Simulation summary

optB88-vdW gives Cs$_2$Na$_2$Cd$_2$Te$_3$Se (space group No. 5) a direction-averaged hole mass m$_h$ (harmonic mean) of 0.375 m_e.
r²SCAN predicts that AlNbO$_4$ (aluminium niobate) (space group No. 216) has an electron effective mass m* of 2.38 m_e.
PBEsol predicts that Mn$_3$AgAs (manganese silver arsenide) (space group No. 115) has a theoretical density of 6.242 g/cm3, a nearest-neighbor distance averaged over all atoms of 2.461 angstrom, a lattice parameter a of 4.212 angstrom, a c-axis length of 5.212 angstrom and a mean bond length between the Ag site and its 8 nearest neighbours of 2.789 angstrom.
vdW-DF2 gives Sc$_2$SeS$_2$ (space group No. 6) a volume per atom of 24 Å³ per atom.
PBEsol predicts that HfTa3Nb4 (space group P4/mmm) (remark: without LO-TO splitting) has a highest optical phonon frequency at Γ of 189 cm⁻¹.
HSE06 gives intermetallic NbPd$_2$Zn$_3$ (space group No. 99) a calculated band gap E$_g$ of 0.0 eV.
HSE06 gives TiRhZn (space group P-3m1) a calculated band gap E$_g$ of 0.0 eV.
r²SCAN predicts that Nb$_5$MoC$_3$N$_3$ (space group No. 156) has an electrical resistivity at 300 K of 35 μΩ-cm.
PET-OMAD-S (machine-learned potential) gives Ga$_2$S$_2$Te (space group No. 109) a shear modulus (VRH average) of 20.03 GPa, a modulus of elasticity (Hill average) of 48.57 GPa, an elastic tensor component C$_{11}$ of 66.70 GPa, an elastic tensor component C$_{12}$ of 4.13 GPa, an elastic tensor component C$_{13}$ of 16.29 GPa and an elastic tensor component C$_{33}$ of 47.05 GPa.
HISS gives MoV2 (space group I41/amd) a volume per atom of 14 Å³ per atom.
PBEsol gives LiCuInAlTeS3 (space group P1) (remark: doubtful) a static dielectric constant ε$_0$ of 10.
PBEsol gives intermetallic Ca$_8$Cu$_3$Ag (space group No. 89) a shear modulus (VRH average) of 14.21 GPa, a modulus of elasticity (Hill average) of 37.12 GPa, an elastic tensor component C$_{11}$ of 55.36 GPa, an elastic tensor component C$_{12}$ of 21.30 GPa, an elastic tensor component C$_{13}$ of 22.12 GPa and an elastic tensor component C$_{33}$ of 46.60 GPa.
SCAN+rVV10 gives CsAgAsCl$_6$ (space group No. 5) (under uniaxial strain of -0.5% in the [001] direction) (remark: doubtful: the average over energy may be far from the value at the Fermi level itself, and can even change the other way) an electronic density of states near the Fermi level (within about 0.2 eV) of 0.577 states/eV per atom.
GW (G0W0@HSE06) gives KRhSe$_2$ (potassium rhodium selenide) (space group No. 166) (with the lattice vectors of RbRhSe$_2$) a calculated band gap E$_g$ of 1.8 eV.
TM gives intermetallic Sc$_3$Zr$_2$TiCo$_6$ (space group No. 65) (+2.4% isotropic strain within the (001) plane) a total magnetic moment per atom of 0.3 Bohr magnetons per atom.
PBEsol gives Mg$_2$Rh$_2$P (magnesium rhodium phosphide) (space group No. 127) a wavenumber of the lowest-lying optical phonon at the Brillouin zone centre (negative if imaginary) of -132.7 cm⁻¹.
PBEsol predicts that V3FeO6 (space group R3) (remark: doubtful: it relaxed to a cell whose proportions differ from the given one's by over 8%) has a volume per atom of 10 Å³ per atom.
r²SCAN predicts that Ba$_4$FeCuO$_6$ (barium iron copper oxide) (space group No. 12) has a total magnetic moment per atom of 0.2 Bohr magnetons per atom.
r²SCAN predicts that M'-type lutetium tantalate ((100) plane strained biaxially by +2.4%, remaining dimensions unchanged) has a nearest-neighbor distance averaged over all atoms of 1.982 angstrom, a d$_{min}$(Ta–first shell) of 1.880 angstrom and a longest Ta–neighbour distance in the first coordination sphere of 2.164 angstrom.
r²SCAN gives intermetallic TiWAl (space group No. 42) an electrical resistivity at 300 K of 60 μΩ-cm.
r²SCAN predicts that TiAl3-type TaNi$_3$ has a volume per atom of 12 Å³ per atom. Experimentally, it has a volume of 12.26 Å³/atom (diffraction).
vdW-DF2 predicts that ZnAl$_2$HfN$_4$ (zinc aluminum hafnium nitride) (space group No. 121) has a volume per atom of 13 Å³ per atom.
PBEsol predicts that Ba$_2$AlAsO$_6$ (space group No. 225) (remark: without LO-TO splitting) has a highest optical phonon frequency at Γ of 666 cm⁻¹.
DSH predicts that CsScGeBr$_6$ (space group No. 149) (under 1 GPa) has a calculated smallest valence-to-conduction band gap at the same k-point of 5.238 eV.